Computed values

r²SCAN predicts that ordered Mg0.25Zn0.75S (P-43m) has a bulk modulus B of 73 GPa. r²SCAN predicts that ordered Mg0.4Cd0.6Te0.2S0.8 (I-4m2) has a bulk modulus B of 55 GPa. r²SCAN gives Cu6GeZn (P-6m2) a bulk modulus B of 148 GPa. r²SCAN gives MoPd8 (I4/mmm) a bulk modulus B of 201 GPa. r²SCAN predicts that In4MgRh (I4/mcm) has a bulk modulus B of 71 GPa. r²SCAN+rVV10 gives BrHSr (P4/nmm) a bulk modulus B of 39 GPa. r²SCAN predicts that Ca4N4Os (P-1) has a bulk modulus B of 99 GPa. r²SCAN predicts that Y6Ir2O (P21/c) has a bulk modulus B of 76 GPa. Experiment gives S2Zr (P-3m1) a bulk modulus of 32.7 GPa (powder, synchrotron XRD without pressure medium). r²SCAN+rVV10 predicts that 1T-S2Zr has a bulk modulus B of 38 GPa. r²SCAN gives Gd2O2Se (P-3m1) a bulk modulus B of 113 GPa. r²SCAN predicts that MgPtSr (Pnma) has a bulk modulus B of 57 GPa. r²SCAN+rVV10 predicts that Ag4O5Te (C2/c) has a bulk modulus B of 90 GPa.